Simulation summary

vdW-DF-cx predicts that RhWZr2 (P4/mmm) has a calculated band gap of 0.00 eV.
HSE06 predicts that NaLi2As (Fm-3m) has a calculated band gap of 1.76 eV.
HSE06 gives rock salt gallium phosphide a calculated band gap of 0.00 eV. When GaP (F-43m) is measured, the band gap is 2.26 eV (300 K).
HSE06 predicts that Zr2HfSiC4 (P3m1) has a calculated band gap of 1.40 eV.
r2SCAN predicts that Bi2Au2Ba (P21/m) (cell parameters taken from BaAu2Sb2) has a calculated band gap of 0.00 eV.
r2SCAN+SOC gives Cu2HgSnSTe3 (Cm) a calculated band gap of 0.00 eV.
PBEsol gives LiYRhSb (F-43m) (on the lattice of LiScRhSb) a calculated band gap of 1.09 eV.
HISS predicts that MgCsSbBr6 (P312) (under 1.5 GPa pressure) has a calculated band gap of 3.98 eV.